First-principles data

Q: What does r2SCAN+SOC give for tetragonal Ga5P2AsSb2 (space group I-4m2, #119)?
A: The calculated band gap is 0.52 eV.

Task: estimate the B1WC result for cubic ordered Mg0.75Hg0.25Te (space group P-43m, #215) (at 6 GPa).
Answer: calculated band gap 2.25 eV

Q: What does evGW@r2SCAN give for ScAlO3 (space group Pm-3m)?
A: The calculated band gap is 3.97 eV.

Task: estimate the r2SCAN result for hexagonal Cu3Sn (space group P63/mmc, #194) (+2.25% shear strain between [1-100] and [11-20]).
Answer: calculated band gap 0.00 eV
As measured, unstrained Cu3Sn (Cmcm) has a band gap of 0 eV (metallic, no gap).

Task: estimate the GW (G0W0@r2SCAN) result for ilmenite-type zinc metasilicate.
Answer: calculated band gap 6.58 eV

Task: estimate the PBEsol+U result for Cs2Cu2Cl2IBr (space group Amm2).
Answer: calculated band gap 2.44 eV

Q: What does AM05 give for W2IrRu (space group I4/mmm)?
A: The calculated band gap is 0.00 eV.

Q: What does WC give for tetragonal PtPd2Cd (space group P4/mmm, #123) (on the lattice of PtPd2In)?
A: The calculated band gap is 0.00 eV.

Q: What does HSE06 give for tetragonal Ti2NiGa (space group P4/mmm, #123)?
A: The calculated band gap is 0.00 eV.

Q: What does HSE06 give for trigonal ordered In0.75Ga0.25P (space group P3m1, #156)?
A: The calculated band gap is 1.26 eV.
When In0.75Ga0.25P (P63mc) is measured, the band gap is 1.6 eV (nanostructure, 10 K, photoluminescence assigned to band-to-band emission).

Task: estimate the LDA result for tetragonal Sr2Zn2OSe2F2 (space group I4/mmm, #139) (on the lattice of Ba2Zn2OSe2F2).
Answer: calculated band gap 1.92 eV

Task: estimate the HSE12s result for tetragonal ScZrV2Sb2 (space group I4mm, #107).
Answer: calculated band gap 0.00 eV